First-principles data

intermetallic Ir2AgCu3Al2 [R3m], on the lattice of Ni2AgCu3Al2 | r²SCAN | mean nearest-neighbour distance 2.478 Å | average distance from the Ir site to its first coordination shell 2.648 Å
intermetallic URuGa5 [P4/mmm], +3.6% shear strain between [110] and [001] | LDA (remark: not the ground state) | magnetic moment 0.17 μB/atom
ordered MgS0.25Te0.75 [P3m1] | WC | electron band mass 0.22 m0
scandium tin oxide (Sc3SnO2) [P6_3/mmc], +0.75% shear strain between [0001] and [1-100] | HSE06 | density of states N(E) averaged over approximately EF ± 0.4 eV 0.362 states/eV per atom | total energy per atom referenced to zero strain 0.208 meV per atom | tangential stress 0.627 GPa
S [I4/mmm], at 3 GPa | rVV10 | cell volume per atom 20.9 A^3/atom; vs experiment: S (Fddd) at ambient pressure: volume 25.76 Å³/atom (298 K, diffraction)
intermetallic Lu4Co2NiZn [R-3m] | PBEsol | elastic constant C33 166.8 GPa | elastic constant C44 48.61 GPa | Poisson's ratio νH in the Hill approximation 0.301 | longitudinal wave velocity of the polycrystalline aggregate 3.855 km/s | polycrystalline shear wave velocity 2.055 km/s | elastic Debye temperature θD 263.6 K
CdHfF6 [P4/mmm] | HLE17 (remark: doubtful: the gap is so narrow that the bands may be crossed or inverted) | calculated minimum direct band gap 1.465 eV
Sb3Ga3N5As [P3m1] | r²SCAN | density of states N(E) averaged over approximately EF ± 0.4 eV 0.200 states/eV per atom